Simulation summary

According to PBEsol, Hg replacing Ag in CaAgPO4 in Cmcm, no. 63 (1 in 4) has a lattice parameter a of 5.610 Å, a lattice parameter b of 9.184 Å, a unit cell dimension c of 7.030 Å, an average nearest-neighbor distance at the 4-coordinate dopant site of 2.565 Å and a volumetric strain based on volume per atom of 1.959 %.

At the PBEsol level, ThCr2Si2-type BaNi2As2 shows a lattice parameter a of 4.067 Å, a unit cell dimension c of 11.67 Å, a ρ of 6.960 g/cm³, an average nearest-neighbor distance of 2.542 Å and a minimum interatomic distance of 2.332 Å. In the lab, it shows a = 4.141, c = 11.642 Å (single crystal, 295 K, single-crystal X-ray diffraction).

At the PBEsol level, a (001) film of In (about 12 Å thick, with Ti for the outermost In) (remark: doubtful) shows a density of electronic states g(E) within roughly 0.2 eV on either side of the Fermi level of 1.196 states/eV per atom.

According to PBE, Zr substituting for Hf in HfN in P63/mmc (under -3% of biaxial strain in the (0001) plane, 25% Zr) has a lattice parameter a of 3.056 Å, a unit cell dimension c of 5.549 Å, an average nearest-neighbor distance at the 6-coordinate dopant site of 2.266 Å and a volumetric strain based on volume per atom of 0.448 %.

According to PBE0@PBE, a neutral Se vacancy in a sheet of CdSbSe3 (30-atom cell) (remark: doubtful) has an electron affinity χ of 4.17 eV.

According to PBE, Nb replacing Ti in TiAl in P-3m1, no. 164 (1 in 18) has a density of electronic states g(E) within roughly 0.4 eV on either side of the Fermi level of 0.823 states/eV per atom.

At the r²SCAN level, the Zr2TaC3(10-10) surface in P-3m1, no. 164 (8.4 Å film) shows an E_vac − E_F of 3.58 eV.

At the PBEsol level, the (110) surface of CoRuAl2 in P4/mmm (6.2 Å film) shows an average nearest-neighbor distance of 2.473 Å, a separation of the film's two opposite outermost atomic planes of 4.155 Å and a minimum interatomic distance of 2.399 Å.

According to PBE+D3(BJ), an ultrathin sheet of ZnCd3Se4 in I-42m, no. 121 (3 layers) has an electron affinity χ of 4.64 eV.

At the PBE+D3(BJ) level, 2H-TaS2 in P63/mmc, no. 194 shows a lattice parameter a of 3.301 Å, a unit cell dimension c of 12.04 Å, a ρ of 7.168 g/cm³, an average nearest-neighbor distance of 2.467 Å and an average interlayer spacing of 6.017 Å. In the lab, it shows a = 3.316 Å (2H (C27)) and a density of 6.86 g/cm³ (hexagonal).

According to PET-OMAD-S (machine-learned potential), neutral interstitial P in CaCuP in P63/mmc, no. 194 (24-atom cell, from the pure elements) has a formation energy E_f of 1.63 eV.

According to PBEsol, a neutral Li interstitial in Sc2Ga2SiO8 in C2/m (39-atom cell) has a calculated largest energy gap near the Fermi level of 3.468 eV and a calculated gap between the highest occupied and lowest unoccupied levels of 0.000 eV.

At the PBEsol level, W substituting for V in VMoB4 in Pmmm (1 in 4) shows a substitutional energy of 1.87 eV.

At the LDA level, an ultrathin sheet of PbSe in Cmcm, no. 63 (2 layers) shows an electron affinity χ of 3.70 eV. Measurements on PbSe (Fm-3m) find an electron affinity of 4.2 eV.

At the LDA level, Hg in P6/mmm, no. 191 shows a density of electronic states g(E) within roughly 0.4 eV on either side of the Fermi level of 0.256 states/eV per atom.

At the PBEsol level, zinc-blende InP in F-43m shows a V/N of 25.3 Å3/atom. In experiments on it, the volume is 25.41 Å³/atom (diffraction).

According to HSE03, t-Te has a calculated E_gap of 0.49 eV. Measurements on it find a band gap of 0.33 eV (298 K).

According to PBEsol, a neutral Cu interstitial in wurtzite AlAs in P63mc, no. 186 (36-atom cell, Al-rich) has a formation energy E_f of 1.75 eV.

At the vdW-DF-cx level, the CsCl-type TiRu(110) surface (10.8 Å film) shows an E_vac − E_F of 4.63 eV.

At the HSE06@PBE level, the alpha-Al2O3(10-11) surface in R-3c, no. 167 (6.0 Å film) shows a calculated lowest direct band-gap energy E_dir of 6.622 eV. As measured, bulk Al2O3 (sapphire, R-3c) has a band gap of 9.0 eV.

According to r2SCAN+SOC, the OsRhAl2(110) surface in Fm-3m, no. 225 (4.2 Å film) (remark: doubtful: it includes the strain energy of another functional's geometry) has a surface energy σ of 2.60 J m⁻².

At the r2SCAN+rVV10 level, the Re3Co(10-10) surface in P63/mmc, no. 194 (4.6 Å film) shows a surface energy σ of 3.82 J m⁻².

According to LDA, a neutral Ag vacancy in AgAl in P-6m2, no. 187 (under +0.8% of biaxial strain in the (0001) plane, 36-atom cell, Ag-rich) (remark: doubtful: it includes the strain energy of another functional's geometry) has a formation energy E_f of 0.73 eV.

At the LDA level, neutral antisite Se on the Au sublattice in SrAu2Se4 in I41/a, no. 88 (28-atom cell) shows a mean radial displacement of the defect's first coordination shell (positive outward) of 0.098 Å and a largest displacement of a host atom of 0.118 Å.